r²SCAN+rVV10 predicts that ThLa2 (P6/mmm) has a net magnetization of 0.0 μB/atom.
DFT (r2SCAN) predicts that MoSn7Cs8I8O48 (C2) has a ΔEf of -1.2 eV/atom.
DFT (r2SCAN) gives GeW2Se4S (P3m1) an atomic volume of 22 Å³ per atom.
DFT (r2SCAN) predicts that Ga2Mg3Te4O18 (R32) has a net magnetization of 0.0 μB/atom.
the study of doping limits (r²SCAN, against HSE06's band edges) predicts that pyrochlore Y2Hf2O7 (Fd-3m) has an n-type doping limit below the CBM of 0.64 eV.
When VO2 (monoclinic M1, P21/c) is measured, the bulk modulus is 213 GPa (300 K, high-pressure powder XRD). DFT (r2SCAN) gives VO2 (C2/m) an incompressibility of 103 GPa.
DFT (r2SCAN) gives Al3Ru4Mg2 (I4/mmm) a ρ of 6.75 g/cm3, an energy relative to the most stable decomposition products of 70 meV/atom, an E_coh of 4.82 eV/atom and a N(EF) of 0.65 per eV per atom.
RPBE gives the (001) facet of Ir2SnTe2Se (P21) a ΔE_C (RPBE) of 3.60 eV.
In experiments on Ca2Fe2O5 (Pnma), the density is 4.01 g/cm³. r²SCAN+U gives Ca2Fe2O5 (Pnma) a ρ of 4.03 g/cm3 and an energy relative to the most stable decomposition products of -15 meV/atom.
DFT (r2SCAN) gives the (10-1) facet of TaHf5C6 (C2/m) an E_surf of 1.8 J m⁻².
DFT (r2SCAN) gives Nb3As2S2 (P63/mmc) a ρ of 6.29 g/cm3, an energy relative to the most stable decomposition products of 62 meV/atom, an E_coh of 5.39 eV/atom and a N(EF) of 0.41 per eV per atom.
DFT (r2SCAN) predicts that CaLa2Ga (P4/mmm) has a net magnetization of 0.0 μB/atom.
DFT (r2SCAN) predicts that the (102) facet of HgMgAgTlS4 (I-4) has an E_surf of 0.4 J m⁻².
Experiment gives CoAl2O4 (Fd-3m) a band gap of 3.9 eV (powder, nanostructure, diffuse reflectance). r²SCAN+DMFT at 600 K, paramagnetic predicts that CoAl2O4 (cobalt(II) aluminate) (Fd-3m) (double counting: following, kelvin: 600) has a charge gap of the paramagnetic DMFT solution of 5.9 eV, a largest long-lived local moment along one axis in paramagnetic DMFT of 2.86 μB and a max. local √⟨m_z²⟩ (DMFT) of 2.89 μB.
DFT (r2SCAN) gives Sc6Pd6CuAl16 (Fm-3m) a calculated bandgap energy of 0.0 eV.
r²SCAN+U gives CrLiF6 (R-3) an atomic volume of 12 Å³ per atom.